Simulation summary

We ran DFT-LDA on CoNi<sub>3</sub>GeSi<sub>3</sub> (R3) (remark: doubtful: it includes the strain energy of another functional's geometry) and found that its formation energy is -0.48 eV per atom. We ran HSE06 hybrid DFT on ordered Zr<sub>0.5</sub>Ti<sub>1.5</sub>BiP (P3m1) (remark: doubtful: it includes the strain energy of another functional's geometry) and found that its formation energy is -0.92 eV per atom. We ran r2SCAN meta-GGA on HfRh (P4/mmm) and found that its formation energy is -0.91 eV per atom. In the lab, HfRh (Pm-3m) shows a formation enthalpy of -192 kJ/mol (give or take 0.023). We ran r2SCAN meta-GGA on FeNi<sub>4</sub>Cu<sub>2</sub> (C2/m) and found that its formation energy is 0.01 eV per atom. When ScBi<sub>3</sub>Sb<sub>2</sub>Se<sub>9</sub> (P3m1) is calculated with rev-vdW-DF2, the formation energy is -0.55 eV per atom. When Mg3LuSc2N3O3 (C2/m) is calculated with SevenNet-0 (machine-learned potential), the formation energy is -2.19 eV per atom. We ran TM on Sn<sub>5</sub>Si<sub>4</sub>C<sub>3</sub> (Pm) (remark: doubtful: it includes the strain energy of another functional's geometry) and found that its formation energy is 0.45 eV per atom. When Sc5Sb4Se (I4/m) is calculated with SOGGA, the formation energy is -1.10 eV per atom. When CrVO4-type aluminum orthophosphate is calculated with DFT-LDA (remark: doubtful: it includes the strain energy of another functional's geometry), the formation energy is -2.90 eV per atom. When AlPO4 (phase not stated) is measured, the formation enthalpy is -1733.8 kJ/mol (single crystal, 298 K). We ran WC on Pb<sub>2</sub>CdSnTe<sub>4</sub> (R-3m) (remark: doubtful: it includes the strain energy of another functional's geometry) and found that its formation energy is -0.31 eV per atom. When BiScO3 (Pcca) is calculated with HSE06 hybrid DFT, the formation energy is -2.39 eV per atom. When BAl<sub>3</sub>P<sub>2</sub>As<sub>2</sub> (Cmm2) is calculated with SCAN (remark: doubtful: it includes the strain energy of another functional's geometry), the formation energy is -0.42 eV per atom. When SbAsTe<sub>3</sub> (C2/m) is calculated with PET-OMAD-S+D3(BJ) (machine-learned potential), the formation energy is -0.06 eV per atom. When LiNbRuSi (F-43m) is calculated with r2SCAN meta-GGA, the formation energy is -0.57 eV per atom. We ran DFT-LDA on RuS<sub>4</sub> (C2/c) (remark: doubtful: it relaxed to a cell whose proportions differ from the given one's by over 8%) and found that its formation energy is -0.13 eV per atom. We ran HSE06 hybrid DFT on Al<sub>6</sub>TeO<sub>12</sub> (R-3) and found that its formation energy is -2.63 eV per atom. When HgBe<sub>2</sub>SeTe<sub>2</sub> (C222) is calculated with MACE-MPA-0 (machine-learned potential), the formation energy is -0.14 eV per atom. We ran r2SCAN+D3(BJ) on C<sub>10</sub>H<sub>8</sub>N<sub>2</sub>O<sub>2</sub>S (P-1) and found that its formation energy is -0.10 eV per atom. We ran HSE06 hybrid DFT on RhIn<sub>3</sub> (P4<sub>2</sub>/mnm) (remark: doubtful: it includes the strain energy of another functional's geometry) and found that its formation energy is -0.48 eV per atom. We ran MACE-MPA-0 (machine-learned potential) on FeCd<sub>2</sub>Al<sub>3</sub>Ga<sub>3</sub> (P-62m) and found that its formation energy is -0.01 eV per atom. When SnCl2F (I4/mmm) is calculated with MS-PBEl, the formation energy is -1.31 eV per atom. When RuTeCl (P-1) (P-1 site ordering, fraction of unlike pairs = 54%) is calculated with N12 (remark: doubtful: it includes the strain energy of another functional's geometry), the formation energy is -0.23 eV per atom. When TiGe (P2<sub>1</sub>3) is calculated with r2SCAN meta-GGA, the formation energy is -0.47 eV per atom. When Pt<sub>4</sub>Ni<sub>3</sub> (R3) (FM) is calculated with HSE06 hybrid DFT, the formation energy is -0.29 eV per atom.